{"formula": "ordered TiW0.25Mo0.75C", "sg": "R3m", "xc": "HSE06", "average volume per atom [A^3/atom]": 12.4}
{"formula": "ordered Na2AgBr1.5Cl1.5", "sg": "Amm2", "xc": "PBEsol", "average volume per atom [A^3/atom]": 23.0}
{"formula": "Mo2RhAg", "sg": "Pmmm", "case": "on the lattice of Mo2RhNi", "xc": "r²SCAN", "mean nearest-neighbour (NN) spacing [Å]": 2.597, "average nearest-neighbor distance at the 12-coordinate Ag site [Å]": 2.707}
{"formula": "Ga2Al5As2Sb5", "sg": "R3m", "case": "uniaxial [0001] strain of +1.2%", "xc": "r²SCAN", "strain-induced change in total energy [meV/atom]": 1.343, "uniaxial stress (tension positive) [GPa]": 1.310}
{"formula": "Cd2GeS4", "sg": "I-4", "xc": "HSE06", "ΔHf [eV per atom]": -0.61}
{"formula": "VCuAl2", "sg": "P4/mmm", "xc": "WC", "electronic DOS in a window of about ±0.2 eV centered on the Fermi energy [states/eV per atom]": 0.408, "Fermi-surface average of vF [10⁵ m/s]": 3.767}
{"formula": "AuSnBi", "sg": "F-43m", "xc": "SCAN", "ΔHf [eV per atom]": -0.03}
{"formula": "ZrTa5Pt2", "sg": "P-4m2", "xc": "EAM (force field)", "minimum optical phonon frequency ω_min at the Γ point (imaginary modes negative) [1/cm]": 68.16}
{"formula": "Zn2Y", "sg": "Fd-3m", "xc": "r²SCAN", "bulk resistivity at room temperature [μΩ-cm]": 35.0}
{"formula": "Sn7PbO12", "sg": "P1", "xc": "r2SCAN+rVV10", "ΔHf [eV per atom]": -1.51}
{"formula": "CdI2-type SiS2", "sg": "P-3m1", "case": "-1% uniaxial strain along [11-20]", "xc": "BEEF-vdW", "remark": "without LO-TO splitting", "highest optical phonon frequency at Γ [1/cm]": 568, "experiment": "unstrained SiS2 (bulk chain structure of edge-sharing tetrahedra, Ibam): highest zone-centre phonon = 630 cm⁻¹ (Raman)"}
{"formula": "BaPb3O4", "sg": "I4mm", "case": "at the lattice parameters of SrPb3O4", "xc": "HSE06", "mean nearest-neighbour (NN) spacing [Å]": 2.319, "average nearest-neighbor distance at the 4-coordinate Ba site [Å]": 2.528}
{"formula": "rutile SnO2", "sg": "P42/mnm", "case": "-2% uniaxial strain along [001]", "xc": "r²SCAN", "average volume per atom [A^3/atom]": 12.1, "experiment": "unstrained SnO2 (P42/mnm): volume = 11.91 Å³/atom (diffraction)"}
{"formula": "ordered Sc0.25Al0.75N", "sg": "Amm2", "xc": "WC", "calculated electronic band gap [eV]": 2.78}
{"formula": "AgIr2Cu", "sg": "P4/mmm", "xc": "r²SCAN", "average volume per atom [A^3/atom]": 14.4}
{"formula": "SrZn", "sg": "R-3m", "xc": "optB88-vdW", "calculated electronic band gap [eV]": 0.00}